Calculated properties

Q: What does r2SCAN give for spinel manganous ferrite [No. 227]?
A: The average volume per atom is 11 Å3/atom.
Experiment gives MnFe2O4 (Fd-3m) a volume of 10.96 Å³/atom (diffraction).

Q: What does HLE17 give for elpasolite caesium sodium bismuth chloride (cell and ions relaxed in r2SCAN+rVV10)?
A: The calculated minimum direct energy gap is 4.63 eV.

Q: What does an optimally tuned hybrid with spin-orbit coupling give for orthorhombic ZnGeN2 [Pna21] (on the r2SCAN structure)?
A: The calculated minimum direct energy gap is 3.54 eV.
As measured, it has a band gap of 3.3 eV (approximate value).

Q: What does AM05 give for monticellite (CaMgSiO4) [Pnma]?
A: The average volume per atom is 12 Å3/atom.
Experimentally, it has a volume of 12.24 Å³/atom (diffraction).

Task: estimate the revTPSS result for titanium carbosilicide MAX phase.
Answer: net magnetization 0.0 μB per atom

Q: What does r2SCAN give for BiNbO4 [Pnna]?
A: The clamped-ion dielectric permittivity ε(∞) is 5.52.

Task: estimate the RPBE result for PbVO3Cl [No. 62] (remark: it relaxed far from the starting structure).
Answer: average volume per atom 23 Å3/atom

Task: estimate the RPBE result for Mn3Ta2O8 [No. 88].
Answer: lattice parameter a 11.602 Å and unit cell dimension c 9.909 Å
In experiments on it, a = 11.213, c = 9.772 Å (100 K, diffraction).

Task: estimate the r2SCAN result for Ta3N5 [Cmcm] (remark: the highest of several in any direction).
Answer: LO(Γ) frequency 962 cm-1

Task: estimate the B3LYP result for L12 ErPt3.
Answer: lattice parameter a 4.138 Å
When it is measured, a = 4.05 Å (ordered Cu3Au type).

Task: estimate the revPBE result for Ca2Mg5Si8O22(OH)2 [C2/m].
Answer: E_form -2.6 eV/atom
Experiment gives it a formation enthalpy of -12320 kJ/mol (tremolite, 298.15 K).

Q: What does revPBE give for Pd2ZrSn [Fm-3m]?
A: The E_form is -0.7 eV/atom.